CuAl$_{4}$Sb$_{3}$Te$_{2}$ (I$\bar{4}$m2) by r2SCAN meta-GGA -> B$_{0}$ 56 GPa
InTe (Fm-3m) by GGA-PBEsol -> B$_{0}$ 49 GPa [experiment: bulk modulus 69.7 GPa (6-coordinate)]
NaFePtO$_{4}$ (P2/m) by r2SCAN+U -> B$_{0}$ 81 GPa
BaSn$_{2}$TeSe$_{2}$ (P$\bar{3}$m1) by r2SCAN+rVV10 -> B$_{0}$ 47 GPa
CaY3O2N2 (I4/mmm) by r2SCAN meta-GGA -> B$_{0}$ 155 GPa
Be$_{2}$GeS$_{4}$ (I$\bar{4}$) by r2SCAN+rVV10 -> B$_{0}$ 70 GPa
GeO (P2$_{1}$2$_{1}$2$_{1}$) by r2SCAN meta-GGA -> B$_{0}$ 30 GPa
InPSe₂S₂ (P1, no. 1) by r2SCAN+rVV10 -> B$_{0}$ 25 GPa
NiSi$_{4}$P$_{3}$ (R3m) by r2SCAN meta-GGA -> B$_{0}$ 107 GPa
CaIrAl4As2 (R-3m) by r2SCAN meta-GGA -> B$_{0}$ 82 GPa
LuBeCrO4 (Pnma) by r2SCAN meta-GGA -> B$_{0}$ 170 GPa
HfV$_{3}$O$_{8}$ (Pc) by r2SCAN+U -> B$_{0}$ 198 GPa
Th$_{2}$Ni$_{2}$InBi (I$\bar{4}$2d) by r2SCAN meta-GGA -> B$_{0}$ 96 GPa
WFeSn (F$\bar{4}$3m) by r2SCAN meta-GGA -> B$_{0}$ 203 GPa
Tl$_{2}$Ta$_{2}$SiBAsO$_{12}$ (P2$_{1}$2$_{1}$2$_{1}$) by r2SCAN meta-GGA -> B$_{0}$ 120 GPa
Li3CaMgGe4 (Amm2) by r2SCAN meta-GGA -> B$_{0}$ 40 GPa
LiPd$_{2}$Ga (I4/mmm) by r2SCAN meta-GGA -> B$_{0}$ 132 GPa
NiIrSi (F$\bar{4}$3m) by r2SCAN meta-GGA -> B$_{0}$ 233 GPa
Ta$_{3}$WN$_{4}$ (P$\bar{6}$m2) by r2SCAN meta-GGA -> B$_{0}$ 371 GPa
ZrTe$_{3}$ (P2$_{1}$/m) by r2SCAN+D4 -> B$_{0}$ 29 GPa
spinel MnFe2O4 (Fd-3m) by r2SCAN+U -> B$_{0}$ 172 GPa [experiment: bulk modulus 185 GPa (spinel)]
Tl$_{3}$InTe$_{4}$ (I$\bar{4}$2m) by r2SCAN+rVV10 -> B$_{0}$ 27 GPa
WMn$_{3}$B$_{4}$ (P2$_{1}$/m) by r2SCAN meta-GGA -> B$_{0}$ 251 GPa
Ti$_{2}$V$_{2}$W$_{3}$Zn (P4mm) by r2SCAN meta-GGA -> B$_{0}$ 191 GPa
ZrSn$_{2}$O$_{6}$ (Cmmm) by r2SCAN meta-GGA -> B$_{0}$ 208 GPa
Li$_{4}$MoO$_{5}$ (Cc) by r2SCAN+U -> B$_{0}$ 74 GPa
BaSbO$_{3}$ (Fm$\bar{3}$m) by r2SCAN meta-GGA -> B$_{0}$ 137 GPa
Tl$_{2}$Sb$_{3}$AsO$_{12}$ (P312) by r2SCAN+rVV10 -> B$_{0}$ 110 GPa
La$_{10}$Se$_{9}$S$_{10}$ (P$\bar{4}$) by r2SCAN meta-GGA -> B$_{0}$ 73 GPa
AgSbTe2 (R3m) by r2SCAN+rVV10 -> B$_{0}$ 48 GPa [experiment: AgSbTe2 (rocksalt (B1), disordered Ag/Sb, Fm-3m): bulk modulus 45 GPa (powder, 300 K, high-pressure X-ray diffraction)]
Tb$_{2}$Sc$_{3}$S$_{7}$ (C2/m) by r2SCAN meta-GGA -> B$_{0}$ 90 GPa
CuMg$_{5}$O$_{6}$ (P4/mmm) by r2SCAN+U -> B$_{0}$ 169 GPa